DFT results

| Crystal | Symmetry | Case | Method | Remark | Result | experiment |
|---|---|---|---|---|---|---|
| Li2ScAlO4 | R-3m | - | rigid-ion Morse (force field) | - | wavenumber of the lowest-lying optical phonon at the Brillouin zone centre (negative if imaginary) -142.1 cm-1 | - |
| PdSe6Br2 | P-1 | - | rev-vdW-DF2 | - | unit-cell parameter b 7.597 Å; cell parameter along the c axis 7.999 Å; mass per unit volume 5.199 g/cm^3; avg. NN distance r_NN 2.418 Å | a = 4.395, b = 7.605, c = 7.992 Å (X-ray diffraction, on the paper's own axes) |
| Pd2In3Bi | Fmm2 | - | r²SCAN | - | wavenumber of the lowest-lying optical phonon at the Brillouin zone centre (negative if imaginary) 63.95 cm-1 | - |
| Fe2PtNi5 | Cmmm | +1.5% biaxial strain in the (001) plane | PBEsol | - | maximum distance from Ni to its first-shell neighbors 2.667 Å; strain perpendicular to the (001) plane -1.802 % | - |
| FePt2Co | Pmmm | - | rVV10 | - | wavenumber of the lowest-lying optical phonon at the Brillouin zone centre (negative if imaginary) 76.73 cm-1 | - |
| KRbSe2O8F2 | P1 | - | r2SCAN+rVV10 | - | computed minimum direct energy gap 3.541 eV | - |
| BiNbO4 | P-1 | -0.5% biaxial strain in the (010) plane | PBEsol | - | m_e* 0.95 m₀ | - |
| LiICl2 | P63/mmc | - | G0W0+BSE | - | lowest direct exciton binding energy 1.041 eV | - |
| CsRbCa2P2 | P4mm | - | HSE06 | - | computed band gap E_g 2.24 eV | - |
| TaWMoN3 | R3 | +1.5% uniaxial strain along [0001] | r²SCAN | - | V/N 10.4 A^3/atom | - |
| Ba2SrPbTe4 | P2/m | on the lattice of Ba2SrCaTe4 | PBEsol | - | bulk modulus B 38 GPa | - |
| CuO2F | C222_1 | - | HSE06+D3(BJ) | doubtful | computed minimum direct energy gap 0.989 eV | - |
| Pt5Cu | P-6m2 | - | EAM (force field) | without LO-TO splitting | top zone-centre optical mode 233 cm-1 | - |
| Hg4ZnSeTe4 | I-4m2 | - | PBEsol | - | single-crystal elastic constant C44 21.95 GPa; Poisson's ratio (Voigt–Reuss–Hill average) 0.347; longitudinal sound velocity v_l (polycrystalline) 2.953 km/s; S-wave velocity of the polycrystalline material 1.429 km/s; Debye characteristic temperature from elastic data 150.5 K | - |
| K4CdCl6 | R-3c | -1.5% biaxial strain in the (0001) plane | r²SCAN | - | V/N 28.1 A^3/atom | unstrained K4CdCl6 (R-3c): volume 28.41 Å³/atom (diffraction) |
| SbGa2NAs2 | Imm2 | - | r²SCAN | - | mass per unit volume 5.651 g/cm^3; avg. NN distance r_NN 2.284 Å; cell parameter a 3.697 Å; unit-cell parameter b 4.118 Å; cell parameter along the c axis 16.41 Å; mean Sb-site bond distance (CN = 2) 2.251 Å | - |